## ordered Hf0.5Zr0.5B2 (space group Pmmm)
HSE results
mean atomic volume: 10.0 Å³/atom

## ordered RuAl0.75In2.25 (space group P1), +2.4% biaxial strain in the (001) plane
r²SCAN results
mean atomic volume: 21.6 Å³/atom

## Zn3S2Te (space group I-4m2)
PET-OMat-S (machine-learned potential) results
mean atomic volume: 23.1 Å³/atom

## Cu4As (space group I4/m), -1.2% uniaxial strain along [110]
GGA-PBEsol results
mean atomic volume: 12.3 Å³/atom

## wurtzite CdS (space group P63mc), -2% uniaxial strain along [0001]
GGA-PBEsol results
mean atomic volume: 24.5 Å³/atom
expt.: unstrained CdS (P63mc): volume 25.12 Å³/atom (diffraction)

## Mo3HfS7Te (space group P3m1)
rVV10 results
mean atomic volume: 20.3 Å³/atom

## SrAuZn (space group Imma)
r²SCAN results
mean atomic volume: 22.3 Å³/atom

## TaV3S4Se4 (space group P3m1)
HSE06+D3(BJ) results
remark: doubtful
mean atomic volume: 18.1 Å³/atom

## Ga3AsS2 (space group Immm)
GGA-PBEsol results
mean atomic volume: 17.7 Å³/atom

## In2Ga3AsBi4 (space group Imm2)
GGA-PBEsol results
mean atomic volume: 32.1 Å³/atom

## ScIr2In (space group Fm-3m)
AM05+SOC results
mean atomic volume: 16.2 Å³/atom

## Fe5Ni (space group P4/mmm), -1.5% uniaxial strain along [001]
HSE results
remark: not the ground state
mean atomic volume: 12.4 Å³/atom

## AlGa2Ge (space group P4/mmm)
HSE results
mean atomic volume: 17.9 Å³/atom

## NaCl-type NaBr
GGA-PBEsol results
mean atomic volume: 25.9 Å³/atom
expt.: volume 26.64 Å³/atom (diffraction)

## CaLa2Ir (space group R3m), at 6 GPa
r2SCAN+SOC results
mean atomic volume: 31.1 Å³/atom

## Ga2Te5 (space group Cmc21)
r2SCAN+D3(BJ) results
mean atomic volume: 32.4 Å³/atom

## anti-rutile Ti2N
HSE results
mean atomic volume: 12.1 Å³/atom
expt.: volume 12.37 Å³/atom (diffraction)

## TiTaCu2 (space group P2/m)
GGA-PBEsol results
mean atomic volume: 14.4 Å³/atom

## BaIrSiO6 (space group P312), +1% uniaxial strain along [11-20]
GGA-PBEsol results
remark: doubtful
mean atomic volume: 13.7 Å³/atom

## Sr2Ca2Zn2Bi3As (space group Cm)
r2SCAN+D3(BJ)-ATM results
mean atomic volume: 29.2 Å³/atom

## half-Heusler MgPtSn
WC results
mean atomic volume: 21.1 Å³/atom

## BaCu2O2 (space group I41/amd), at 3 GPa
PET-MAD-S 1.6 (machine-learned potential) results
mean atomic volume: 15.8 Å³/atom
expt.: BaCu2O2 (I41/amd) at ambient pressure: volume 16.48 Å³/atom (diffraction)

## TiMoReS6 (space group Cm), at 4.5 GPa
r2SCAN+rVV10 results
mean atomic volume: 16.7 Å³/atom

## GdAgGa2Al (space group I-4m2)
PBEsol+U results
mean atomic volume: 18.7 Å³/atom